DFT results

GGA-PBE gives TiCoGeSi₃ (C2, no. 5) an atomic volume of 13.6 Å³/atom.

PBEsol+D3(BJ) predicts that Sn₂GeSiO₈ (Cmmm, no. 65) (-1.2% [001] uniaxial strain) has a calculated E_gap of 1.23 eV.

PET-MAD-S 1.6 (machine-learned potential) predicts that CuBiBr₄ (R3̄m, no. 166) has a c11 of 27.12 GPa, a c12 of 24.99 GPa, a c13 of 19.72 GPa, a c33 of 27.41 GPa and a c44 of 11.67 GPa.

r²SCAN predicts that Y₃GeN₃O₂ (Fmm2, no. 42) (biaxial ε∥ = -0.75%, (001) plane) has an atomic volume of 12.5 Å³/atom.

PBE+D3(BJ) gives Sn2SSe3 (P-3m1) an electron effective mass m* of 0.29 m_0.

GGA-PBEsol predicts that ordered Hf₀.₅Ti₀.₅O₂ (P4̄m2, no. 115) (cell parameters taken from HfZrO₄) (remark: doubtful) has an avg. NN distance rNN of 1.999 angstrom.

HSE gives a sheet of ZrPbPBr a calculated E_gap of 0.00 eV.

r²SCAN predicts that NiAs-type NiBi (P63/mmc) has an atomic volume of 19.2 Å³/atom.

GGA-PBEsol predicts that Ba₂ZrTiO₆ (Fm3̄m, no. 225) (remark: doubtful) has a directional harmonic mean hole mass ⟨1/mh*⟩⁻¹ of 1.189 m_0.

r²SCAN gives NaFeSn2F11 (C2/m) a net magnetic moment μ of 0.27 μB per atom.

LAK predicts that Co₃GaN (Pm3̄m, no. 221) has a net magnetic moment μ of 0.76 μB per atom.

PET-MAD-S 1.6 (machine-learned potential) predicts that cubic zinc sulfide (+2% strain along [111], no Poisson relaxation) has a lowest optical-branch frequency at the BZ center (negative for an imaginary mode) of 264.3 cm⁻¹.

Experiment gives Mg0.25Zn0.75O (alloy, P63mc) a band gap of 3.83 eV (film, optical absorption). HSE06@PBE predicts that ordered Mg₀.₂₅Zn₀.₇₅O (Pm, no. 6) (under an applied pressure of 4 GPa) has a calculated minimum vertical band gap of 3.089 eV.

r²SCAN predicts that Ag₃Zn₃Ge₂ (Pmm2, no. 25) has an atomic volume of 16.5 Å³/atom.

PBE+U gives Li₂Mn₃O₆ (P1̄, no. 2) an a-axis length of 5.057 angstrom, a lattice parameter b of 5.077 angstrom and a unit cell dimension c of 5.263 angstrom.

Experimentally, unstrained CuSbS2 (Pnma) has a band gap of 1.5 eV. HSE predicts that copper antimony disulfide (Pnma, no. 62) (applied [100]–[001] shear of +5.4%) has a calculated E_gap of 1.44 eV.

HSE06@PBE gives Ba2GeTe3 (P-3m1) a calculated minimum vertical band gap of 1.104 eV.

HSE06@PBE gives In2GaAlP4 (Cm) a calculated minimum vertical band gap of 2.005 eV.

As measured, AlN (P63mc) has a band gap of 6.0 eV (direct). HSE06@PBE gives aluminum nitride a calculated minimum vertical band gap of 5.376 eV.

rev-vdW-DF2 predicts that PbTiCSn (P3m1) (at 2 GPa) has a relative volume variation of -2.728 %.

MS2 gives GeSi2 (C2/m) (-1.5% biaxial strain in the (001) plane) a calculated E_gap of 0.80 eV.

GGA-PBEsol predicts that Hf₃SnO₈ (P2/m, no. 10) (under an applied pressure of 3 GPa) has an atomic volume of 12.2 Å³/atom.

GGA-PBE predicts that lead zirconate (I4/m, no. 87) (remark: doubtful: it includes the strain energy of another functional's geometry) has an E_f of -2.48 eV/atom.

LDA gives TiSi5N8 (I-4) (at 6 GPa) an a-axis length of 6.479 angstrom, a unit cell dimension c of 6.429 angstrom, a density of 3.696 g/cm^3, an avg. NN distance rNN of 1.729 angstrom, a minimum first-shell distance around Si of 1.704 angstrom and a maximum first-shell Si–neighbour separation r_max of 1.751 angstrom.